Q: What does DFT (PBE) give for Cu3Al (Pmmn, No. 59)?
A: The a-axis lattice constant is 4.241 Å, the b-axis lattice constant is 5.204 Å, the lattice constant c is 4.543 Å, the volumetric mass density is 7.208 g cm⁻³, the mean distance to the closest neighbouring atom is 2.595 Å and the minimum first-shell distance around Al is 2.599 Å.

Experiment gives Cs2PdC2 (P-3m1) at ambient pressure a = 5.624 Å (X-ray powder diffraction).
Task: estimate the DFT (PBE) result for Cs2PdC2 (P-3m1, No. 164) (at 2 GPa).
Answer: a-axis lattice constant 5.536 Å, lattice constant c 5.277 Å, volumetric mass density 4.699 g cm⁻³, mean distance to the closest neighbouring atom 2.206 Å, minimum first-shell distance around Pd 2.006 Å and maximum first-shell Pd–neighbour separation r_max 2.006 Å

Task: estimate the PBE+U result for Na4Li2NiO4 (P21/m).
Answer: a-axis lattice constant 5.193 Å, b-axis lattice constant 7.221 Å, lattice constant c 7.122 Å and conventional unit cell angle β 90.10 degrees

Task: estimate the DFT (PBEsol) result for MnCoPdNi (Pmmm) (-0.5% biaxial strain in the (001) plane).
Answer: a-axis lattice constant 3.583 Å, b-axis lattice constant 3.598 Å, lattice constant c 3.693 Å, volumetric mass density 9.729 g cm⁻³, mean distance to the closest neighbouring atom 2.539 Å and minimum first-shell distance around Co 2.539 Å

In experiments on unstrained SiO2 (amorphous, fused quartz), the density is 2200 kg/m³ (298 K).
Task: estimate the DFT (PBEsol) result for SiO2 (Ima2) (+0.75% uniaxial strain along [100]).
Answer: a-axis lattice constant 9.903 Å, b-axis lattice constant 8.590 Å, lattice constant c 5.141 Å, volumetric mass density 1.825 g cm⁻³, mean distance to the closest neighbouring atom 1.616 Å and minimum first-shell distance around O 1.609 Å

Task: estimate the DFT (PBE) result for Co2PtNiSi4 (Pm, No. 6).
Answer: a-axis lattice constant 5.215 Å, b-axis lattice constant 3.356 Å, lattice constant c 5.842 Å, volumetric mass density 7.861 g cm⁻³, mean distance to the closest neighbouring atom 2.302 Å and conventional unit cell angle β 90.57 degrees

Experiment gives ZnSb (Pbca) a = 6.218, b = 7.741, c = 8.115 Å (diffraction, on the paper's own axes). Experiment gives unstrained ZnSb (Pbca) a density of 6.33 g/cm³ (300 K).
Task: estimate the r2SCAN meta-GGA result for orthorhombic ZnSb (Pbca) (+2% uniaxial strain along [100]).
Answer: a-axis lattice constant 6.341 Å, b-axis lattice constant 7.702 Å, lattice constant c 8.091 Å, volumetric mass density 6.291 g cm⁻³, mean distance to the closest neighbouring atom 2.659 Å and minimum first-shell distance around Zn 2.657 Å

Task: estimate the r2SCAN meta-GGA result for AlBNP (Cm, No. 8) (+1% uniaxial strain along [001]).
Answer: a-axis lattice constant 12.19 Å, b-axis lattice constant 3.144 Å, lattice constant c 5.125 Å, volumetric mass density 2.846 g cm⁻³, mean distance to the closest neighbouring atom 1.798 Å and minimum first-shell distance around B 1.584 Å

Q: What does DFT (PBE) give for GeSiN2O (Cc, No. 9) (at 6 GPa)?
A: The a-axis lattice constant is 9.044 Å, the b-axis lattice constant is 5.537 Å, the lattice constant c is 4.957 Å, the volumetric mass density is 3.873 g cm⁻³, the mean distance to the closest neighbouring atom is 1.706 Å and the minimum first-shell distance around Si is 1.642 Å.

When TiS (P63/mmc) is measured, a = 3.31 Å (NiAs type) and the density is 4.46 g/cm³.
Task: estimate the DFT (PBEsol) result for TiS (P63/mmc).
Answer: a-axis lattice constant 3.207 Å, lattice constant c 6.407 Å, volumetric mass density 4.653 g cm⁻³ and mean distance to the closest neighbouring atom 2.448 Å

Experiment gives ZnV2O6 (monoclinic ambient phase, C2/m) a = 9.265, b = 3.524, c = 6.589 Å (300 K, powder XRD, on the paper's own axes). Experiment gives unstrained ZnV2O6 (C2) a density of 4.38 g/cm³ (single crystal, X-ray density).
Q: What does r2SCAN meta-GGA give for brannerite-type ZnV2O6 (-0.8% biaxial strain in the (001) plane)?
A: The a-axis lattice constant is 9.178 Å, the b-axis lattice constant is 3.469 Å, the lattice constant c is 6.630 Å, the volumetric mass density is 4.451 g cm⁻³, the mean distance to the closest neighbouring atom is 1.744 Å and the minimum first-shell distance around Zn is 1.972 Å.

Q: What does PBE+U give for Ca3Mn2O6 (R-3c, No. 167)?
A: The a-axis lattice constant is 9.233 Å and the lattice constant c is 10.84 Å.

Q: What does DFT (PBEsol) give for Ga2AlPAs2 (Cm, No. 8) (-1% biaxial strain in the (001) plane)?
A: The a-axis lattice constant is 12.98 Å, the b-axis lattice constant is 3.916 Å, the lattice constant c is 5.629 Å, the volumetric mass density is 4.449 g cm⁻³, the mean distance to the closest neighbouring atom is 2.383 Å and the minimum first-shell distance around Ga is 2.353 Å.

Task: estimate the DFT (PBEsol) result for CdZn3S3Se (P3m1, No. 156).
Answer: a-axis lattice constant 3.909 Å, lattice constant c 12.91 Å, volumetric mass density 4.703 g cm⁻³, mean distance to the closest neighbouring atom 2.361 Å, minimum first-shell distance around S 2.313 Å and maximum first-shell S–neighbour separation r_max 2.513 Å

Q: What does DFT (PBEsol) give for LaYO3 (P3m1, No. 156)?
A: The a-axis lattice constant is 3.780 Å, the lattice constant c is 17.70 Å, the volumetric mass density is 6.274 g cm⁻³, the mean distance to the closest neighbouring atom is 2.331 Å, the minimum first-shell distance around Y is 2.214 Å and the maximum first-shell Y–neighbour separation r_max is 2.552 Å.

Q: What does DFT (PBEsol) give for Co2AgAu (P-6m2, No. 187) (+0.75% uniaxial strain along [1-100])?
A: The a-axis lattice constant is 2.724 Å, the lattice constant c is 17.55 Å, the volumetric mass density is 12.52 g cm⁻³, the mean distance to the closest neighbouring atom is 2.691 Å, the minimum first-shell distance around Co is 2.686 Å and the maximum first-shell Co–neighbour separation r_max is 2.724 Å.

Q: What does DFT (PBEsol) give for Ba3ZrTi2O9 (Cmm2, No. 35) (at 2.5 GPa)?
A: The a-axis lattice constant is 5.674 Å, the b-axis lattice constant is 17.03 Å, the lattice constant c is 4.122 Å, the volumetric mass density is 6.195 g cm⁻³, the mean distance to the closest neighbouring atom is 2.105 Å and the minimum first-shell distance around Ba is 2.761 Å.

Q: What does DFT (PBEsol) give for CdHgSSe (R3m, No. 160) (-1% uniaxial strain along [0001])?
A: The a-axis lattice constant is 4.251 Å, the lattice constant c is 20.51 Å, the volumetric mass density is 6.581 g cm⁻³, the mean distance to the closest neighbouring atom is 2.557 Å, the minimum first-shell distance around Se is 2.615 Å and the maximum first-shell Se–neighbour separation r_max is 2.654 Å.

Task: estimate the DFT (PBEsol) result for W2MoSi6 (C2/m, No. 12) (+0.5% biaxial strain in the (001) plane).
Answer: a-axis lattice constant 12.03 Å, b-axis lattice constant 4.552 Å, lattice constant c 4.515 Å, volumetric mass density 8.644 g cm⁻³, mean distance to the closest neighbouring atom 2.593 Å and minimum first-shell distance around W 2.604 Å

Q: What does DFT (PBEsol) give for SnSi3CGe3 (Amm2, No. 38) (-2% uniaxial strain along [010])?
A: The a-axis lattice constant is 3.670 Å, the b-axis lattice constant is 8.054 Å, the lattice constant c is 9.903 Å, the volumetric mass density is 4.911 g cm⁻³, the mean distance to the closest neighbouring atom is 2.222 Å and the minimum first-shell distance around Ge is 2.391 Å.

Experiment gives CoSi (P213) a = 4.444 Å (B20) and a density of 6.57 g/cm³.
Task: estimate the DFT (PBE) result for epsilon-CoSi.
Answer: a-axis lattice constant 4.429 Å, volumetric mass density 6.651 g cm⁻³ and mean distance to the closest neighbouring atom 2.316 Å

Q: What does PBE+D3(BJ) give for TaMo3S8 (P-6m2, No. 187)?
A: The a-axis lattice constant is 3.189 Å, the lattice constant c is 24.02 Å, the volumetric mass density is 5.694 g cm⁻³, the mean distance to the closest neighbouring atom is 2.417 Å, the minimum first-shell distance around Mo is 2.407 Å and the maximum first-shell Mo–neighbour separation r_max is 2.408 Å.

Task: estimate the DFT (PBEsol) result for Li3Al2Bi2 (C2/m, No. 12) (-1.6% biaxial strain in the (100) plane).
Answer: a-axis lattice constant 16.86 Å, b-axis lattice constant 4.452 Å, lattice constant c 4.296 Å, volumetric mass density 5.202 g cm⁻³, mean distance to the closest neighbouring atom 2.799 Å and minimum first-shell distance around Bi 2.766 Å

Task: estimate the PBE+U result for Na2CoGaF7 (Imma, No. 74).
Answer: a-axis lattice constant 7.292 Å, b-axis lattice constant 10.40 Å and lattice constant c 7.612 Å

Task: estimate the PBE+D3(BJ) result for Zr2Br3Cl5 (P1) (-1% biaxial strain in the (001) plane).
Answer: a-axis lattice constant 6.246 Å, b-axis lattice constant 6.427 Å, lattice constant c 7.684 Å, volumetric mass density 3.403 g cm⁻³, mean distance to the closest neighbouring atom 2.441 Å and minimum first-shell distance around Zr 2.328 Å

Task: estimate the DFT (PBE) result for In3Ga2AlN6 (Cm, No. 8).
Answer: a-axis lattice constant 12.43 Å, b-axis lattice constant 3.370 Å, lattice constant c 8.067 Å, volumetric mass density 6.049 g cm⁻³, mean distance to the closest neighbouring atom 2.012 Å and conventional unit cell angle β 104.9 degrees

Experiment gives Na2CO3 (C2/m) a = 8.905, b = 5.237, c = 6.045 Å (on the paper's own axes). Experiment gives unstrained Na2CO3 (C2/m) a density of 2.5 g/cm³ (298 K).
Task: estimate the DFT (PBEsol) result for Na2CO3 (C2/m) (+2% uniaxial strain along [001]).
Answer: a-axis lattice constant 8.814 Å, b-axis lattice constant 5.272 Å, lattice constant c 6.134 Å, volumetric mass density 2.532 g cm⁻³, mean distance to the closest neighbouring atom 1.678 Å and minimum first-shell distance around C 1.296 Å

Task: estimate the DFT (PBEsol) result for K3Ca2SbO6 (Fddd, No. 70) (-1.2% uniaxial strain along [010]).
Answer: a-axis lattice constant 7.224 Å, b-axis lattice constant 9.705 Å, lattice constant c 20.13 Å, volumetric mass density 3.909 g cm⁻³, mean distance to the closest neighbouring atom 2.240 Å and minimum first-shell distance around Ca 2.345 Å

Task: estimate the DFT (PBEsol) result for In2GaAlAs4 (Pmm2, No. 25) (+1.2% biaxial strain in the (010) plane).
Answer: a-axis lattice constant 4.203 Å, b-axis lattice constant 4.127 Å, lattice constant c 11.91 Å, volumetric mass density 5.033 g cm⁻³, mean distance to the closest neighbouring atom 2.540 Å and minimum first-shell distance around Ga 2.496 Å

Q: What does DFT (PBE) give for LiMg6InO8 (P4/mmm, No. 123) (-0.75% biaxial strain in the (110) plane)?
A: The a-axis lattice constant is 4.297 Å, the lattice constant c is 8.616 Å, the volumetric mass density is 4.129 g cm⁻³, the mean distance to the closest neighbouring atom is 2.079 Å, the minimum first-shell distance around Mg is 1.989 Å and the maximum first-shell Mg–neighbour separation r_max is 2.319 Å.

Task: estimate the DFT (PBEsol) result for GaAl2PAs2 (P3m1) (+2% biaxial strain in the (0001) plane).
Answer: a-axis lattice constant 4.041 Å, lattice constant c 9.610 Å, volumetric mass density 3.721 g cm⁻³, mean distance to the closest neighbouring atom 2.425 Å, minimum first-shell distance around P 2.368 Å and maximum first-shell P–neighbour separation r_max 2.436 Å

Task: estimate the r2SCAN meta-GGA result for Ga2PSb (R3m, No. 160).
Answer: a-axis lattice constant 4.097 Å, lattice constant c 20.15 Å, volumetric mass density 4.968 g cm⁻³, mean distance to the closest neighbouring atom 2.437 Å, minimum first-shell distance around Ga 2.355 Å and maximum first-shell Ga–neighbour separation r_max 2.650 Å